Calculated properties

PBE0 run on grossite CaAl4O7 finished: lattice parameter a = 12.866 angstrom, lattice parameter b = 8.880 angstrom, length of lattice vector c = 5.446 angstrom, β = 106.49 degrees [measured: a = 12.894, b = 8.89, c = 5.449 Å (powder, X-ray diffraction, on the paper's own axes)]
revPBE run on KInS2 (C2/c, monoclinic) finished: lattice parameter a = 11.372 angstrom, lattice parameter b = 11.371 angstrom, length of lattice vector c = 15.569 angstrom, β = 100.62 degrees
HSE06, corrected for spin-orbit coupling run on RbAuI3 (C2/m, monoclinic) finished: calculated smallest direct band-gap energy Eg,dir = 1.57 eV
HSE06+D3 run on B2 YRh (Pm-3m, cubic) finished: average volume per atom = 18.8 Å³/atom [measured: volume 19.77 Å³/atom (diffraction)]
revPBE run on LaRhO3 (Pnma) finished: ΔEf = -1.96 eV atom⁻¹
PBE+D3 run on TmPt3 (Pm-3m) (remark: 4f moments left out) finished: net spin moment = 0.00 μ_B/atom
DFT (LDA) run on CuAl2-type FeGe2 finished: average volume per atom = 13.3 Å³/atom
HSEsol run on Ca3Fe2Si3O12 garnet finished: bulk elastic modulus = 162 GPa [measured: bulk modulus 157 GPa (andradite garnet, adiabatic)]
r²SCAN+D4 run on Magnéli phase V5O9 finished: net spin moment = 0.50 μ_B/atom
PBE+U run on orthorhombic Al2W3O12 finished: elastic tensor component C33 = 135 GPa, elastic tensor component C44 = 48.2 GPa, elastic tensor component C66 = 34.9 GPa
revPBE+D3 run on spinel HgIn2S4 finished: average volume per atom = 23.0 Å³/atom [measured: volume 22.57 Å³/atom (diffraction)]
DFT (PBE) run on rocksalt CaO (Fm-3m, cubic) finished: highest zone-centre mode frequency (LO/TO splitting included) = 537 1/cm, longitudinal optical phonon frequency at the Γ point = 537 1/cm [measured: zone-centre LO phonon 575 cm⁻¹ (cubic, infrared reflectance)]
r²SCAN+rVV10 run on vacancy-ordered double perovskite Rb2TeBr6 (Fm-3m) finished: lattice parameter a = 10.701 angstrom [measured: a = 10.774 Å (synchrotron powder X-ray diffraction)]
LAK run on AuCu3-type YPt3 finished: lattice parameter a = 4.165 angstrom [measured: a = 4.075 Å (ordered Cu3Au type)]
HSE06+D3 run on rhombohedral CsGeI3 finished: average volume per atom = 40.5 Å³/atom [measured: volume 42.79 Å³/atom (293 K, diffraction)]
DFT (r2SCAN) run on berthierite (FeSb2S4) finished: average volume per atom = 22.4 Å³/atom [measured: volume 21.65 Å³/atom (diffraction)]